tetragonal Hf4TaAu5 (P4/n)
functional: DFT (PBE)
magnetization M: 0.00 Bohr magnetons per atom

tetragonal Mg3Pt4Zn (P4/mmm)
functional: DFT (r2SCAN)
mean atomic volume: 15.1 Å3/atom

hexagonal PtBe (P63/mmc)
functional: DFT (r2SCAN)
bulk modulus: 191 GPa

SrAlTaO5 (C2/c)
functional: hybrid DFT (HSE06)
theoretical min. direct gap: 6.14 eV
density: 6.01 g/cm³
formation energy with respect to competing phases: 112 meV per atom

double perovskite La2MgMnO6
functional: DFT (r2SCAN)
density: 6.45 g/cm³
formation energy with respect to competing phases: -75 meV per atom
atomization energy per atom: 6.18 eV per atom

Ni5H (I4/m)
functional: DFT (r2SCAN)
largest site-resolved magnetic moment: 0.71 μB
net magnetization: 0.67 T
magnitude of the spin polarization at the Fermi level: 78 %
energy gain of the FM state over the most stable alternative spin configuration: 50 meV per magnetic atom

monoclinic GdInF6 (P21/m)
functional: DFT (r2SCAN)
largest site-resolved magnetic moment: 6.85 μB
net magnetization: 0.84 T
energy gain of the FM state over the most stable alternative spin configuration: 0.0 meV per magnetic atom

GaSe4Cl3 (P1)
functional: r²SCAN+D4
mean atomic volume: 30.9 Å3/atom

orthorhombic VWN2 (Pbcm)
functional: DFT (r2SCAN)
formation energy from the elements: -0.80 eV per atom

cubic Ag2Se (silver selenide) (F-43m)
functional: DFT (PBE)
formation energy from the elements: 0.10 eV per atom
measured: Ag2Se (P212121): formation enthalpy = -43 kJ/mol (298 K, thermochemical tables)

monoclinic Mg5Ni3Sb (P2), no spin
functional: DFT (r2SCAN)
mean atomic volume: 16.8 Å3/atom

monoclinic Co2F6·3H2O (Cm)
functional: PBE0
electronic band gap at the PBE0 level: 4.72 eV

triclinic Cs2LiNbS4 (P-1)
functional: DFT (PBE)
mean atomic volume: 32.6 Å3/atom
measured: volume = 30.37 Å³/atom (diffraction)

cubic RbWN2 (Fd-3m)
functional: DFT (r2SCAN)
bulk modulus: 123 GPa

orthorhombic CsSCN (cesium thiocyanate) (Pnma)
functional: r²SCAN+rVV10
density: 3.12 g/cm³
formation energy with respect to competing phases: 9 meV per atom
atomization energy per atom: 4.67 eV per atom
measured: density = 2.98 g/cm³ (orthorhombic)

tetragonal MgTe (magnesium telluride) (P42/mnm)
functional: HSEsol
formation energy from the elements: -0.98 eV per atom
measured: MgTe (P63mc): formation enthalpy = -208 kJ/mol (powder, tabulated experimental enthalpy)